formula  symmetry  case  method  result  observed
Mg₄CdZnN₄  I2₁2₁2₁  -  r²SCAN  formation energy -0.55 eV/atom  -
VW₂Mo  Fm-3m  -  r²SCAN  calculated VBM–CBM gap 0.00 eV  -
Mo₂ReB₂  P4/mbm  -  GGA-PBE  modulus of rigidity (G) 159 GPa; elastic modulus (E) 410 GPa  -
CaEr₆Rh₂Po₂  Imm2  -  r²SCAN  cell volume per atom 27.4 Å³ per atom  -
La(OH)₃  Pmn2₁  -  r²SCAN+D4  calculated VBM–CBM gap 5.05 eV  -
AuThNTe  P4/nmm  -  HSE  calculated VBM–CBM gap 1.27 eV  -
MgFe2O3  C2  -  r²SCAN+U  site magnetic moment (max.) 3.39 Bohr magnetons; magnetic polarization J 0.00 T; energy gain of the FM state over the most stable alternative spin configuration -32 meV per magnetic atom  -
Cs3Sn2Br7  I4/mmm  -  HSE  calculated VBM–CBM gap 1.30 eV  -
Cr7Se9Cl3  Cm  -  r²SCAN  calculated VBM–CBM gap 0.48 eV  -
beta-Ga2O3  C2/m  -  HSE  magnetization M 0.00 μ_B/atom  -
Pa₂VO₆  C2/c  -  r²SCAN  cell volume per atom 12.4 Å³ per atom  -
MgBeH₄  Cmcm  -  r²SCANh  calculated VBM–CBM gap 4.24 eV  -
MoNiAs₂  P6₃/mmc  -  r²SCAN  cell volume per atom 15.2 Å³ per atom  -
Na6AgCl8  Fm-3m  -  r²SCAN  formation energy -1.77 eV/atom  -
YSiTe₃  R-3  -  r²SCAN with spin-orbit coupling  valley splitting Δv of the valence band edge at the r²SCAN level 0.000 meV  -
ThAuIn  P-62m  -  r²SCAN  q_Bader(Au) -1.68 e  -
Ta₈GeTe  P4/nmm  -  GGA-PBE  calculated VBM–CBM gap 0.00 eV  -
RbCl₃  P6₂22  -  r²SCAN  formation energy -1.10 eV/atom  -
Ba₂AlAsO₆  Fm-3m  -  r²SCAN  magnetization M 0.00 μ_B/atom  -
LaMn₃Ni₂  P6/mmm  -  r²SCAN  magnetization M 0.63 μ_B/atom  -
Co₂O(SeO₄)Cl  P2₁/m  -  r²SCAN+U  volumetric mass density 4.00 g/cm3; energy relative to competing phases 103 meV/atom  -
BeCN₂  Cmc2₁  -  derived from r²SCAN and from AFQMC on cohesion (with the RPA's size correction)  cohesive energy density (CED) by auxiliary-field QMC 0.763 eV/Å³  -
YNi₄Si₂  P4₂/mnm  no spin  r²SCAN  formation energy -0.65 eV/atom  -
CsVMoBr₆  P3m1  -  r²SCAN+U  magnetization M 0.00 μ_B/atom  -
Na₂RuIrO₆  P2₁/c  -  r²SCAN+rVV10  magnetization M 0.01 μ_B/atom  -
Fe₂Ni₂PdPt₃  Pmmm  -  r²SCAN  cell volume per atom 13.5 Å³ per atom  -
Cu₂Hg₃S₄  P-1  -  r²SCAN+rVV10  cell volume per atom 20.3 Å³ per atom  -
zircon-type YCrO₄  -  -  GGA-PBEsol  formation energy -2.68 eV/atom  -
π-YBO₃  -  -  HSE  cell volume per atom 10.8 Å³ per atom  YBO3 (Cmcm): volume 10.89 Å³/atom (diffraction)
K5Fe3Cl12  Fmm2  -  r²SCAN+U+rVV10  magnetization M 0.00 μ_B/atom  -
B2 IrGa  -  -  r²SCAN  modulus of rigidity (G) 69 GPa; elastic modulus (E) 190 GPa  -
Sr₂BC₂N₂(CN)  Cm  -  HSE  calculated minimum direct energy gap 1.74 eV; volumetric mass density 2.86 g/cm3  -